DFT results

Calculations on CaRhP (I41md) with r2SCAN meta-GGA yield a density of states within about 0.2 eV of the Fermi energy of 0.433 states/eV per atom, a ħω_p (directional average) of 3.331 eV, an unscreened plasma energy in the basal plane of 3.401 eV, a Drude plasma energy ħω_p along the c axis of 3.188 eV, a directionally averaged resistivity–mean free path product of 21.73 10⁻¹⁶ Ω m² and a basal-plane resistivity scaling figure of merit (ρ_0λ) of 18.51 10⁻¹⁶ Ω m².
Calculations on Si2TaTi (P2/m) (lattice parameters set to TiTaAl2 values) with DFT (PBEsol) yield a density of states within about 0.2 eV of the Fermi energy of 0.799 states/eV per atom and an average Fermi velocity of 4.152 10⁵ m/s.
Calculations on AgCu5Pt2 (I4/mmm) with r2SCAN meta-GGA yield a density of states within about 0.2 eV of the Fermi energy of 0.341 states/eV per atom.
Calculations on Ni3InSn2 (P6/mmm) with r2SCAN meta-GGA (remark: doubtful) yield a density of states within about 0.2 eV of the Fermi energy of 0.352 states/eV per atom.
Calculations on MnFe2Si (Fm-3m) (+1.6% biaxial strain in the (110) plane, other dimensions held) with r2SCAN meta-GGA yield a density of states within about 0.2 eV of the Fermi energy of 0.930 states/eV per atom, an average Fermi velocity of 2.527 10⁵ m/s, a degree of spin polarisation around E_F of -21.83 % and a maximum local spin moment of 2.228 μ_B.
With SG4, we obtain for Hf2Sn (Cmmm) a density of states within about 0.2 eV of the Fermi energy of 0.655 states/eV per atom.
Calculations on GaIn2Zr3 (P4/mmm) with r2SCAN meta-GGA yield a density of states within about 0.2 eV of the Fermi energy of 0.599 states/eV per atom, a ħω_p (directional average) of 4.686 eV, an unscreened plasma energy in the basal plane of 5.389 eV, a Drude plasma energy ħω_p along the c axis of 2.793 eV, a directionally averaged resistivity–mean free path product of 13.24 10⁻¹⁶ Ω m² and a basal-plane resistivity scaling figure of merit (ρ_0λ) of 9.894 10⁻¹⁶ Ω m².
With vdW-DF2, we obtain for hexagonal diamond Sn a density of states within about 0.2 eV of the Fermi energy of 0.114 states/eV per atom.
With r2SCAN meta-GGA, we obtain for GeSi2Sn2 (R3m) (-2.4% strain along [0001], no Poisson relaxation) a density of states within about 0.2 eV of the Fermi energy of 0.030 states/eV per atom, a ΔE vs. the undeformed cell of 6.794 meV/atom and a stress along the uniaxial loading direction (positive for tension) of -3.503 GPa.
Calculations on AgAuIn2 (Amm2) with rev-vdW-DF2 yield a density of states within about 0.2 eV of the Fermi energy of 0.308 states/eV per atom.
Calculations on LaScRu (P4/nmm) with WC yield a density of states within about 0.2 eV of the Fermi energy of 0.783 states/eV per atom.
With DFT (PBEsol), we obtain for AlRh3 (P63/mmc) a density of states within about 0.2 eV of the Fermi energy of 0.775 states/eV per atom.
Calculations on Ti5Pb (Cmmm) with HSE06 hybrid DFT yield a density of states within about 0.2 eV of the Fermi energy of 0.652 states/eV per atom.
With r2SCAN meta-GGA, we obtain for AlOSc3 (Pm-3m) a density of states within about 0.2 eV of the Fermi energy of 0.662 states/eV per atom, a polycrystalline shear modulus in the Voigt-Reuss-Hill approximation of 68.76 GPa, a Hill Young's modulus E_H of 170.4 GPa, an elastic stiffness c11 of 193.2 GPa, an elastic stiffness c12 of 66.98 GPa and an elastic stiffness c44 of 72.79 GPa.
Calculations on In3Rh2 (P-3m1) with DFT-LDA yield a density of states within about 0.2 eV of the Fermi energy of 0.628 states/eV per atom.
With rSCAN, we obtain for Co4N (Pm-3m) (uniaxial strain ∥ [111]: -2%) a density of states within about 0.2 eV of the Fermi energy of 0.918 states/eV per atom, a degree of spin polarisation around E_F of -77.99 % and a maximum local spin moment of 2.074 μ_B. As measured, Co4N (Pm-3m) has an ordered moment of 1.43 μB (film, for Co, 300 K, XMCD).
Calculations on Al5As2Sb3 (R-3m) with DFT (PBEsol) yield a density of states within about 0.2 eV of the Fermi energy of 0.408 states/eV per atom.
Calculations on Au2Cd3Ir (P4/mmm) with DFT (PBEsol) yield a density of states within about 0.2 eV of the Fermi energy of 0.414 states/eV per atom, a ħω_p (directional average) of 6.022 eV, an unscreened plasma energy in the basal plane of 5.923 eV, a Drude plasma energy ħω_p along the c axis of 6.217 eV, a directionally averaged resistivity–mean free path product of 11.44 10⁻¹⁶ Ω m² and a basal-plane resistivity scaling figure of merit (ρ_0λ) of 11.26 10⁻¹⁶ Ω m².
With HSE12s, we obtain for AsNiTi (P63/mmc) a density of states within about 0.2 eV of the Fermi energy of 0.298 states/eV per atom.
Calculations on Pt2RhTa (P4/mmm) with r2SCAN meta-GGA yield a density of states within about 0.2 eV of the Fermi energy of 0.233 states/eV per atom, an average Fermi velocity of 3.835 10⁵ m/s, a ħω_p (directional average) of 2.804 eV, an unscreened plasma energy in the basal plane of 2.643 eV, a Drude plasma energy ħω_p along the c axis of 3.100 eV and a directionally averaged resistivity–mean free path product of 36.90 10⁻¹⁶ Ω m².
Calculations on B19 TiPt (Pmma) (-2% biaxial strain in the (001) plane) with rev-vdW-DF2 yield a density of states within about 0.2 eV of the Fermi energy of 0.922 states/eV per atom and an average Fermi velocity of 3.616 10⁵ m/s.
Calculations on NbS3SeSn (P3m1) with HSE06 hybrid DFT yield a density of states within about 0.2 eV of the Fermi energy of 0.335 states/eV per atom.
With HSE06 hybrid DFT, we obtain for CaGe (Cmcm) (+3% biaxial strain in the (001) plane) a density of states within about 0.2 eV of the Fermi energy of 0.329 states/eV per atom, a ΔE vs. the undeformed cell of 13.88 meV/atom and an average of the two in-plane principal stresses (tension taken as positive) of 2.773 GPa.
With r2SCAN-L, we obtain for AgAuSn (I4mm) a density of states within about 0.2 eV of the Fermi energy of 0.292 states/eV per atom, an average Fermi velocity of 10.19 10⁵ m/s and an energy difference ΔE with respect to the F-43m phase of 20.08 meV/atom.
Calculations on TaNbAl (I4mm) with DFT (PBEsol) yield a density of states within about 0.2 eV of the Fermi energy of 1.013 states/eV per atom, an average Fermi velocity of 2.858 10⁵ m/s, a polycrystalline shear modulus in the Voigt-Reuss-Hill approximation of 58.42 GPa, a Hill Young's modulus E_H of 156.9 GPa, an elastic stiffness c11 of 225.9 GPa and an elastic stiffness c12 of 166.4 GPa.
With MS0, we obtain for BaCl6Rh (R-3m) a density of states within about 0.2 eV of the Fermi energy of 0.483 states/eV per atom, a degree of spin polarisation around E_F of -94.76 % and a maximum local spin moment of 0.493 μ_B.
Calculations on AsTeY (P4/nmm) (under an applied pressure of 3 GPa) with r2SCAN meta-GGA yield a density of states within about 0.2 eV of the Fermi energy of 0.327 states/eV per atom.
Calculations on SrNiGe3 (I4mm) with r2SCAN meta-GGA yield a density of states within about 0.2 eV of the Fermi energy of 0.326 states/eV per atom.
With r2SCAN meta-GGA, we obtain for Heusler Au2InY (Fm-3m) a density of states within about 0.2 eV of the Fermi energy of 0.403 states/eV per atom, a ħω_p (directional average) of 6.360 eV and a directionally averaged resistivity–mean free path product of 11.79 10⁻¹⁶ Ω m².
With r2SCAN-L, we obtain for WP (P63/mmc) (started as wurtzite) a density of states within about 0.2 eV of the Fermi energy of 0.969 states/eV per atom, an average Fermi velocity of 4.044 10⁵ m/s and an energy difference ΔE with respect to the Pnma phase of 617.0 meV/atom.
With optB88-vdW, we obtain for HfZrTa2Si2 (Cm) a density of states within about 0.2 eV of the Fermi energy of 0.540 states/eV per atom.
Calculations on AuCu2Sn (I-4m2) with mBEEF yield a density of states within about 0.2 eV of the Fermi energy of 0.254 states/eV per atom.